DFT results

Mg<sub>2</sub>SnGeO<sub>6</sub> (No. 146), +0.5% biaxial strain in the (0001) plane
functional: PBE
lattice constant a: 5.206 Å
lattice constant c: 13.98 Å
density: 5.101 g/cm³
mean distance to the nearest neighbour: 1.982 Å
shortest distance from Mg to its first shell of neighbours: 2.041 Å
longest distance from Mg to its first shell of neighbours: 2.250 Å

Tb<sub>2</sub>Co<sub>2</sub>Tl intermetallic (No. 15)
functional: PBE
lattice constant a: 9.830 Å
lattice constant b: 5.456 Å
lattice constant c: 7.889 Å
β of the conventional cell: 105.6 °

vanadium cobalt carbide (V<sub>2</sub>Co<sub>21</sub>C<sub>6</sub>) (No. 225)
functional: PBE
lattice constant a: 10.29 Å

Co<sub>2</sub>GeSi (No. 4), +0.5% uniaxial strain along [010]
functional: PBE
lattice constant a: 4.522 Å
lattice constant b: 4.553 Å
lattice constant c: 4.537 Å
density: 7.772 g/cm³
mean distance to the nearest neighbour: 2.341 Å
shortest distance from Si to its first shell of neighbours: 2.321 Å

potassium manganese oxide (K<sub>2</sub>Mn<sub>2</sub>O<sub>3</sub>) (No. 14)
functional: PBE+U
lattice constant a: 6.090 Å
lattice constant b: 6.560 Å
lattice constant c: 6.451 Å
β of the conventional cell: 114.1 °

Ge<sub>2</sub>Si<sub>3</sub>C<sub>3</sub>Sn<sub>2</sub> (No. 160), +1.6% biaxial strain in the (0001) plane
functional: PBE
lattice constant a: 3.685 Å
lattice constant c: 44.98 Å
density: 4.736 g/cm³
mean distance to the nearest neighbour: 2.118 Å
shortest distance from Ge to its first shell of neighbours: 2.334 Å
longest distance from Ge to its first shell of neighbours: 2.398 Å

SrTiO<sub>2</sub>Se (No. 25), at 5 GPa
functional: LDA
lattice constant a: 3.814 Å
lattice constant b: 4.744 Å
lattice constant c: 4.306 Å
density: 5.253 g/cm³
mean distance to the nearest neighbour: 2.136 Å
shortest distance from O to its first shell of neighbours: 1.732 Å

Li<sub>4</sub>ZrTiSi<sub>2</sub>O<sub>10</sub> (No. 99), +2.4% biaxial strain in the (001) plane
functional: PBEsol
lattice constant a: 6.748 Å
lattice constant c: 4.216 Å
density: 3.312 g/cm³
mean distance to the nearest neighbour: 1.778 Å
shortest distance from Ti to its first shell of neighbours: 1.708 Å
longest distance from Ti to its first shell of neighbours: 1.708 Å

TiHf intermetallic (No. 25), +1% uniaxial strain along [100]
functional: PBEsol
lattice constant a: 3.016 Å
lattice constant b: 4.701 Å
lattice constant c: 8.138 Å
density: 9.775 g/cm³
mean distance to the nearest neighbour: 2.796 Å
shortest distance from Hf to its first shell of neighbours: 2.735 Å

MoTaP₂Cl₂ (P-6m2), at 4 GPa
functional: PBE+D3(BJ)
lattice constant a: 3.051 Å
lattice constant c: 12.20 Å
density: 6.917 g/cm³
mean distance to the nearest neighbour: 2.472 Å
shortest distance from P to its first shell of neighbours: 2.441 Å
longest distance from P to its first shell of neighbours: 2.441 Å

Y<sub>6</sub>AuCd intermetallic (No. 200), at 6 GPa
functional: PBE
lattice constant a: 5.868 Å
density: 6.927 g/cm³
mean distance to the nearest neighbour: 3.000 Å
mean distance from the Y site to its 14 nearest neighbours: 3.410 Å

GaI<sub>3</sub>O<sub>9</sub> (No. 173), +3.6% biaxial strain in the (0001) plane
functional: PBE
lattice constant a: 9.548 Å
lattice constant c: 5.257 Å
density: 4.756 g/cm³
mean distance to the nearest neighbour: 1.850 Å
shortest distance from Ga to its first shell of neighbours: 2.019 Å
longest distance from Ga to its first shell of neighbours: 2.035 Å
observed: unstrained GaI3O9 (P63): a = 9.092, c = 5.286 Å (290 K, X-ray structure refinement)